crystal	space group	theory	result	observed
SrPt3Al2	No. 191	PBEsol	product λ⟨ω²⟩ of EPC constant and mean square phonon frequency 100 meV²; ω_log 12.1 meV	-
CaPtRh2O6	No. 63	r2SCAN	rigidity modulus 46.5 GPa; Young's modulus 122 GPa	-
TiNiGe	No. 62	a learned potential, Reuss's bound at 300 K, on a structure that the potential relaxed and DFT didn't	Reuss-averaged bulk modulus BR at 300 K (ML potential) 156.9 GPa	-
defect chalcopyrite cadmium indium telluride	No. 82	HISS	calculated bandgap energy Eg from HISS 1.95 eV; calculated smallest vertical gap relative to the band gap Eg, both from HISS 0.00 eV	band gap = 1.26 eV